* monoclinic Al1 Ba1 La1 S4 (space group P2_1/m), Sc incorporated on the La sublattice, 1 of 4 replaced: HISS theoretical widest band gap in the vicinity of the Fermi level 3.103 eV, theoretical HOMO-LUMO gap 3.103 eV
* trigonal Ba1 Cu2 Ge1 S4 (space group P3_121), As incorporated on the S sublattice (site 1 of 2), 1 of 36 replaced: HSE12 theoretical widest band gap in the vicinity of the Fermi level 1.376 eV, total spin moment per cell 1 μB, largest local magnetic moment (spin contribution) 0.291 μB [expt.: undoped Ba1 Cu2 Ge1 S4 (P3121): band gap 2.47 eV (powder)]
* CsKCl2F2 (space group I4mm): GAM theoretical widest band gap in the vicinity of the Fermi level 2.848 eV, theoretical HOMO-LUMO gap 2.848 eV
* monoclinic Cu2 Ge1 O4 (space group C2/c), Ti incorporated on the Ge sublattice, 1 of 4 replaced: r2SCAN0 theoretical widest band gap in the vicinity of the Fermi level 4.748 eV, theoretical HOMO-LUMO gap 4.748 eV, total spin moment per cell 0.000 μB, largest local magnetic moment (spin contribution) 0.797 μB